Task: estimate the PET-OMat-S (machine-learned potential) result for ZrW2 (#194).
Answer: volume 18.8 Å³/atom
When ZrW2 (Fd-3m) is measured, the volume is 18.40 Å³/atom (diffraction).

Q: What does HSE06 hybrid DFT give for SrCuNiF6(100) surface (#5) (10.8 Å film)?
A: The largest spin moment on one atom is 1.792 μB.

Q: What does SOGGA give for a neutral O interstitial in ScHf2Pt9 (#123) (24-atom cell)?
A: The density of states within about 0.4 eV of the Fermi level is 0.451 states/eV per atom.

Q: What does DFT (PBEsol) give for Ga3AlNAs3 (#25)?
A: The density of states within about 0.4 eV of the Fermi level is 0.061 states/eV per atom.